Simulation summary

With PBE+D3(BJ), we obtain for Al<sub>2</sub>B<sub>4</sub>N<sub>5</sub>As in #156 (at 3 GPa) a relative volume variation of -5.833 %.
With SevenNet-0 (machine-learned potential), we obtain for Cd2SSe in P-4m2 a mean atomic volume of 28.1 Å^3/atom.
Calculations on D022 NbAl3 in I4/mmm with PET-MAD-S 1.6 (machine-learned potential) yield a mean atomic volume of 15.8 Å^3/atom.
With PBE, we obtain for a sheet of ReMoS<sub>3</sub>Se a density of electronic states g(E) within roughly 0.2 eV on either side of the Fermi level of 0.547 states/eV per atom.
Calculations on a sheet of BiTaTe2Se2 with LDA (remark: doubtful) yield a work function of 5.43 eV.
With LDA, we obtain for cubic perovskite CsCaF3 in Pm-3m (remark: doubtful) a direction-averaged hole mass m<sub>h</sub> (harmonic mean) of 3.366 mₑ.
With PBE, we obtain for Sn<sub>2</sub>CGe in #115 an incompressibility of 69 GPa.
With PBEsol, we obtain for CdMgTe<sub>2</sub> in #156 (+1.5% biaxial strain in the (0001) plane) (remark: doubtful) a static dielectric constant ε<sub>0</sub> of 9.7.
Calculations on NiPtFe<sub>6</sub> in #123 (-1.5% biaxial strain in the (110) plane) with MACE-MPA-0 (machine-learned potential) yield an elastic strain energy of 2.863 meV per atom and a mean in-plane stress (negative in compression) of -2.273 GPa.
Calculations on HfI4 in P2/c with PBE+D3(BJ) (remark: without LO-TO splitting) yield an ω<sub>max</sub>(Γ) of 187 cm^-1.
With PBEsol, we obtain for SrBaRhO4 in I4mm (-2.4% biaxial strain in the (001) plane) an elastic strain energy of 17.48 meV per atom and a mean in-plane stress (negative in compression) of -8.257 GPa.
Measurements on WTe2 (1T') find a band gap of 0.06 eV (monolayer, film, epitaxial, approximate, spin-orbit gap, STS and ARPES). Calculations on 2H-tungsten(IV) telluride (-0.75% biaxial strain in the (0001) plane) with PBE0@PBE yield a theoretical band gap of 1.76 eV.
With r²SCAN+rVV10, we obtain for ReTaS<sub>2</sub>Te<sub>2</sub> in #156 a density of electronic states g(E) within roughly 0.2 eV on either side of the Fermi level of 0.760 states/eV per atom.
Measurements on CdSe (P63mc) find a band gap of 1.74 eV (α, 298 K). Calculations on wurtzite CdSe in P63mc with PBE+D3 yield a theoretical smallest valence-to-conduction band gap at the same k-point of 0.760 eV.
With PBE, we obtain for Sn<sub>8</sub>CuAu in #21 (-0.5% uniaxial strain along [010]) a lattice parameter b of 11.66 Å.
With PBE+D3, we obtain for AlInO<sub>3</sub> in #194 (at 4.5 GPa) a mean atomic volume of 11.0 Å^3/atom.
With PBE, we obtain for RuIrNiAl3 in P4mm a density of electronic states g(E) within roughly 0.2 eV on either side of the Fermi level of 0.280 states/eV per atom, a Drude plasma energy ħω_p averaged over directions of 4.500 eV, an intraband plasma frequency ω<sub>p</sub> (E ∥ ab) of 4.761 eV, a bare c-axis plasma frequency ω<sub>p</sub>,c of 3.929 eV, a direction-averaged ρλ of 15.37 10⁻¹⁶ Ω m² and a basal-plane ρλ of 12.76 10⁻¹⁶ Ω m².
With LDA, we obtain for SnHfGe<sub>2</sub>O<sub>8</sub> in #35 a direction-averaged hole mass m<sub>h</sub> (harmonic mean) of 1.640 mₑ.
Experimentally, unstrained GaAs (F-43m) has a band gap of 1.43 eV (bulk). With PBEsol0, we obtain for cubic gallium monoarsenide (+3% uniaxial strain along [110]) (remark: doubtful: the step to a band edge, which was taken from another method's bands, may not hold here) a theoretical band gap of 1.23 eV.
Experiment gives unstrained NbSi2 (P6222) a volume of 14.60 Å³/atom (diffraction). With PBEsol, we obtain for C40 niobium disilicide in #181 (+1.5% uniaxial strain along [1-100]) a mean atomic volume of 14.5 Å^3/atom.
Calculations on GaInPSb in #156 with PBE yield a G<sub>H</sub> of 25.51 GPa, a Hill Young's modulus E<sub>H</sub> of 65.27 GPa, a single-crystal elastic constant C11 of 83.12 GPa, a single-crystal elastic constant C12 of 34.62 GPa, a single-crystal elastic constant C13 of 24.70 GPa and a single-crystal elastic constant C33 of 110.0 GPa.
Calculations on FeSc<sub>3</sub>Y<sub>3</sub>Sb<sub>2</sub> in #38 with LAK yield a density of electronic states g(E) within roughly 0.2 eV on either side of the Fermi level of 0.868 states/eV per atom.
Calculations on Al<sub>2</sub>InN<sub>3</sub> in #36 with r2SCAN yield a theoretical smallest valence-to-conduction band gap at the same k-point of 2.633 eV.
With MACE-MPA-0 (machine-learned potential), we obtain for Ni<sub>4</sub>CdZnO<sub>8</sub> in #216 a lowest optical phonon frequency at Γ (imaginary shown as negative) of -135.1 cm^-1.